1. orthorhombic ordered Ge0.5Si0.5O2 (space group Cmmm, no. 65), +3% uniaxial deformation along [010]: DFT-PBE ε(0) 18
2. wurtzite AlP (space group P63mc): revPBE+D3(BJ) ε(0) 10 [measured: AlP (zincblende, F-43m): static permittivity = 9.8]
3. MgS (space group P63mc), at 4.5 GPa: DFT-PBEsol ε(0) 6 [measured: MgS (rock salt, Fm-3m) at ambient pressure: static permittivity = 11]
4. wurtzite CSi, shear strain of +2.25% between the [0001] and [1-100] directions: DFT-PBEsol ε(0) 11 [measured: unstrained CSi (phase not stated): static permittivity = 9.7 (substrate material)]
5. InGa2P3 (space group P3m1), +1% biaxial strain in the (0001) plane: DFT-PBEsol (remark: doubtful) ε(0) 14
6. cubic N4Si3 (space group Fd-3m, no. 227), in the Ge3N4 lattice: DFT-PBEsol ε(0) 18 [measured: unstrained N4Si3 (phase not stated): static permittivity = 7.5 (300 K)]
7. HfO2 (space group P42/nmc), -0.8% uniaxial strain along [100]: DFT-PBEsol ε(0) 99 [measured: HfO2 (phase not stated): static permittivity = 25 (gate dielectric)]
8. 2H-AgAlO2, (0001)-plane biaxial strain: +0.5%: DFT-PBEsol ε(0) 11
9. monoclinic Al6N8SiZn (space group Pm, no. 6), (010)-plane biaxial strain: -0.75%: DFT-PBE ε(0) 9
10. MgZn3S4 (space group P3m1), -2.4% uniaxial strain along [0001]: DFT-PBEsol ε(0) 8
11. tetragonal F2HK (space group I4/mcm, no. 140), (110)-plane biaxial strain: -1.2%: DFT (LDA) ε(0) 5
12. wurtzite BP (space group P6_3mc, no. 186): DFT-PBEsol ε(0) 9 [measured: BP (F-43m): static permittivity = 11]
13. orthorhombic GeNa2O3 (space group Cmc2_1, no. 36), in the Na2SiO3 lattice: DFT-PBEsol ε(0) 6
14. CaZnO2 (space group P3m1), -4.5% biaxial strain in the (11-20) plane, other dimensions held: DFT (LDA) ε(0) 8
15. Ruddlesden-Popper Ba2O4Pb (space group I4/mmm, no. 139), shear strain of +3.6% between the [001] and [110] directions: DFT-PBE (remark: doubtful) ε(0) 41
16. cubic AsGa (space group F-43m, no. 216), in the GaP lattice: DFT-PBEsol ε(0) 13 [measured: unstrained AsGa (zincblende, F-43m): static permittivity = 12.9]
17. tetragonal BO4V (space group I-4, no. 82), +1.6% uniaxial deformation along [110]: DFT-PBEsol ε(0) 7
18. orthorhombic AlNbO4 (space group Pbcn, no. 60), (001)-plane biaxial strain: +2.4%: DFT-PBEsol ε(0) 91 [measured: unstrained AlNbO4 (C2/m): static permittivity = 12 (ceramic, at microwave frequency)]
19. orthorhombic Al2LuO6Y (space group Imm2, no. 44): r2SCAN+D3(BJ) ε(0) 25
20. tetragonal HfO6Sr2Ti (space group I4/m, no. 87): DFT-PBEsol ε(0) 58 [measured: SrHf0.5Ti0.5O3 (alloy): static permittivity = 62.8 (epitaxial film, grown at 750 °C)]
21. cubic BaSe (space group Fm-3m, no. 225), in the BaTe lattice: DFT-PBEsol ε(0) 25
22. wurtzite ZnTe (space group P63mc): DFT-PBE (remark: doubtful) ε(0) 12 [measured: ZnTe (sphalerite, F-43m): static permittivity = 9.67]
23. wurtzite BeO (space group P6_3mc, no. 186), +1.5% uniaxial deformation along [0001]: DFT-PBEsol ε(0) 7 [measured: unstrained BeO (P63mc): static permittivity = 6.8 (99.5% BeO ceramic)]
24. rhombohedral O6Pb2TiZr (space group R3m, no. 160): DFT-PBEsol ε(0) 140 [measured: PbZr0.5Ti0.5O3 (alloy): static permittivity = 1800]